{"compound": "GaTeSiAs", "system": "sheet, two layers, turned 180°, Te over Si", "method": "HSE06+D3", "a-axis length [angstrom]": 3.848, "mean nearest-neighbour (NN) spacing [angstrom]": 2.453, "z_max − z_min of the atomic positions [angstrom]": 13.06, "centre-to-centre interlayer spacing [angstrom]": 8.302}
{"compound": "Te2Se", "system": "two-dimensional crystal, two layers, parallel, Te over Te", "method": "mTASK", "remark": "doubtful: a label or description may not fit the structure that was computed", "electron affinity χ [eV]": 4.91}
{"compound": "InAgSe2", "space_group": "R3m, No. 160", "measured": "InAgSe2 (chalcopyrite, I-42d): band gap = 1.23 eV (100 K, optical absorption)", "method": "mTASK", "calculated E_gap [eV]": 0.00}
{"compound": "LaCmBr3Cl3", "space_group": "P-6, No. 174", "system": "1 + 1 superlattice", "method": "PBEsol+U", "net spin moment [μ_B/atom]": 0.88}
{"compound": "InKSb", "space_group": "C2/m, No. 12", "method": "PET-OMAD-S (machine-learned potential)", "formation enthalpy [eV/atom]": -0.36}
{"compound": "PtNiFeV", "space_group": "P4/mmm, No. 123", "system": "1 + 1 superlattice", "method": "PET-OMat-S (machine-learned potential)", "volume per atom [Å³/atom]": 12.8}
{"compound": "Ga2CdZnO5", "space_group": "R3m, No. 160", "system": "2 + 2 superlattice", "method": "DFT (PBEsol)", "formation enthalpy [eV/atom]": -1.57}
{"compound": "Cd2TaN3", "space_group": "Cmc21", "method": "DFT (PBEsol)", "volume per atom [Å³/atom]": 15.2}